[HSE06@PBE] BN in P-6m2, no. 187, ε_biax = +4.5% in the (0001) plane: calculated band gap = 5.39 eV; vs lab value: unstrained BN (P-6m2): optical gap = 6.04 eV (deep-UV cryogenic micro-photoluminescence of the exciton)
[PBEsol] Co6TiSiGe5 in P6mm, no. 183, pressure: 15 GPa: unit-cell edge length a = 4.812 Å, length of lattice vector c = 7.518 Å, mass density = 8.731 g/cc, mean nearest-neighbour distance = 2.367 Å, shortest bond length from Co to its first coordination sphere = 2.330 Å, maximum distance from Co to its first-shell neighbors = 2.505 Å
[PET-MAD-S 1.6 (machine-learned potential)] WIrO6 in P4/mmm, no. 123: G_VRH = 118.1 GPa, VRH Young's modulus = 301.2 GPa, C11 = 376.8 GPa, C12 = 254.1 GPa, C13 = 45.48 GPa, C33 = 568.0 GPa
[PBE] In2AlP2Sb in I-4m2, no. 119: E_f = -0.24 eV atom⁻¹
[PBEsol] ordered Hf0.5Zr0.25Ti0.25O2 in Pmm2, no. 25: calculated direct band gap = 2.326 eV
[LDA (VWN)] Mn3Ge in P63/mmc, no. 194 (remark: doubtful): N(E) within ~0.2 eV of E_F = 1.280 states/eV per atom, spin polarisation near the Fermi level = 46.80 %
[PBEsol] GaPN2O in Cm, no. 8, ε_biax = +1.5% in the (001) plane: V/N = 12.1 Å^3/atom
[GW (G0W0 from PBE)] fluorite CdF2 in Fm-3m: calculated direct band gap = 6.364 eV; vs lab value: smallest direct gap = 8.7 eV
[LDA] gray Se (remark: doubtful: it relaxed to a cell whose proportions differ from the given one's by over 8%): compression modulus = 39 GPa; vs lab value: bulk modulus = 9.1 GPa (hexagonal, 298 K)
[PBEsol] Fe5Pd2PtNi2 in P4mm: N(E) within ~0.2 eV of E_F = 0.713 states/eV per atom, spin polarisation near the Fermi level = -52.74 %, maximum local spin moment = 2.886 Bohr magnetons
[PBE] CaCu5-type LaCo5 in P6/mmm, +1.5% biaxial strain in the (0001) plane, other dimensions held: N(E) within ~0.2 eV of E_F = 1.734 states/eV per atom, spin polarisation near the Fermi level = -81.36 %, maximum local spin moment = 1.534 Bohr magnetons, strain energy = 5.144 meV atom⁻¹, average in-plane stress (tensile positive) = 3.681 GPa; vs lab value: unstrained LaCo5 (P6/mmm): ordered moment = 1.6 μB (for Co, 293 K, time-of-flight neutron powder diffraction)
[RPBE] WGeSi in I4mm: N(E) within ~0.2 eV of E_F = 0.187 states/eV per atom
[revPBE] TiTaO4 in I-4m2, no. 119, ε_[100] = +2%, uniaxial: net magnetic moment μ = 0.13 μB per atom
[r2SCAN] RbInSiO4 in P63, no. 173 (remark: doubtful): hole effective mass (harmonic mean over directions) = 4.410 m_e
[PBE] Mo6PtAl in Pm-3, no. 200, ε_[001] = +2%, uniaxial: calculated band gap = 0.00 eV
[MACE-MPA-0+D3(BJ) (machine-learned potential)] ordered Cd0.25Zn0.75Te in P-43m, no. 215: compression modulus = 49 GPa